NbTaC (space group P3m1)
functional: SevenNet-l3i5 (machine-learned potential)
remark: without LO-TO splitting
highest phonon wavenumber at q = 0 (without LO–TO splitting): 653 cm^-1

wurtzite indium antimonide
functional: PBE
remark: without LO-TO splitting
highest phonon wavenumber at q = 0 (without LO–TO splitting): 168 cm^-1
measured: InSb (F-43m): highest zone-centre phonon = 179.5 cm⁻¹ (300 K, THz-TDS and far-FTIR reflectivity)